formula, space group, method, result, observed
Dy₂Ir₂In, P4/mbm, PBE, formation energy from the elements -0.68 eV atom⁻¹, -
CrF₂, P2₁/c, HSE06, formation energy from the elements -2.80 eV atom⁻¹, formation enthalpy -762 kJ/mol (298 K)
LiSrAs, P6₃/mmc, r²SCAN+rVV10, calculated bandgap energy 1.60 eV, -
EuGa₂Te₄, Cccm, HSE06, calculated bandgap energy 0.85 eV, "EuGa2Te4 (Imma): band gap 1.1 eV (powder, 295 K, diffuse reflectance)"
BeAlReO₆, P1, r²SCAN+rVV10, net spin moment 0.00 μ_B/atom, -
chalcopyrite LiInSe₂, -, PBE, formation energy from the elements -0.88 eV atom⁻¹, -
BaFe₂O₄, P6₃22, r²SCAN+U, ρ 4.56 g/cm³, "BaFe2O4 (hexagonal, P63/mmc): density 4.78 g/cm³ (298 K, X-ray)"
Ni5Si2Te8, R-3m, r²SCAN+rVV10, ρ 7.29 g/cm³; E_compound − E_competing phases 23 meV atom⁻¹; cohesive energy of the solid 3.87 eV atom⁻¹; electronic density of states at the Fermi level N(E_F) 0.48 per eV per atom, -
NiMoCl₆, C2, r²SCAN+U, largest local moment 1.66 Bohr magnetons; J_s 0.00 T; min(E_non-FM) − E_FM -15 meV per magnetic atom, -
Ba2ZrSe4, I4/mmm, r²SCAN+rVV10, net spin moment 0.00 μ_B/atom, -
TaIr₂Ge₂, Pnnm, r2SCAN, calculated bandgap energy 0.00 eV, -
PtGa2I8, C2/m, HSE06, calculated bandgap energy 2.45 eV, -
LaAuAs, P3̄m1, PBE, net spin moment 0.00 μ_B/atom, -
Sm₂Bi, P6̄2m, r2SCAN, ρ 8.96 g/cm³; electronic density of states at the Fermi level N(E_F) 0.48 per eV per atom, -
CdCoVO4, Imma, r2SCAN, net spin moment 0.00 μ_B/atom, -
Si₂O₃ClF, Pc, r²SCAN+rVV10, calculated bandgap energy 6.39 eV, -
Pb2InO3Br, P2221, HSE06, calculated bandgap energy 2.40 eV, -
MnSiP2, I-42d, r²SCAN+rVV10, formation energy from the elements -0.38 eV atom⁻¹, -
MnF4, I41/a, r²SCAN+U, ρ 3.61 g/cm³; E_compound − E_competing phases -104 meV atom⁻¹, -
Rb₂PdI₅Br, I4mm, HSE06, calculated bandgap energy 0.33 eV, -
RaAg₂SnTe₄, I222, HSE06, calculated smallest direct gap 0.24 eV, -
Na₂Hg(OH)₂, I4/mmm, r²SCAN+rVV10, net spin moment 0.00 μ_B/atom, -
Li₂Pb₂CuB₄O₁₀, C2/c, r2SCAN, ρ 5.03 g/cm³; E_compound − E_competing phases 7 meV atom⁻¹; cohesive energy of the solid 5.59 eV atom⁻¹, -
Li3MnSb2, Ibam, r2SCAN, ρ 4.18 g/cm³; E_compound − E_competing phases 49 meV atom⁻¹; cohesive energy of the solid 2.71 eV atom⁻¹; electronic density of states at the Fermi level N(E_F) 0.17 per eV per atom, -